Simulation summary

Hf2SeTe3 (space group Pm) by r2SCAN (remark: doubtful) => electronic DOS in a window of about ±0.2 eV centered on the Fermi energy 0.070 states/eV per atom
TiS (space group P4/nmm) by PBE (remark: doubtful) => average volume per atom 16.8 Å³ per atom; vs observed: TiS (R-3m): volume 14.86 Å³/atom (diffraction)
Cu$_2$TlSe$_2$O$_{10}$ (space group C2/m), +1.5% biaxial strain in the (001) plane by PBEsol (remark: doubtful) => perpendicular strain ε$_⊥$ along the (001) normal -1.667 %
NbP$_2$O$_6$ (space group Pbca) by SevenNet-l3i5 (machine-learned potential) => frequency of the lowest Γ-point optical mode (negative values denote imaginary frequencies) -247.6 cm⁻¹
HgMg$_3$S$_2$Se$_2$ (space group P3m1), -1% biaxial strain in the (11-20) plane by GW (G0W0@PBE) => computed band-gap energy 1.91 eV
RbI (space group Fm-3m), on the lattice of KI by GLLB-SC => m$_h$* (harmonic average over directions) 1.111 m0
Zn2HfSnO6 (space group R3), +1.6% biaxial strain in the (11-20) plane, other dimensions held by PBEsol => computed band-gap energy 2.42 eV
In$_2$SeS, ultrathin sheet by LDA (remark: doubtful) => ionisation energy 6.49 eV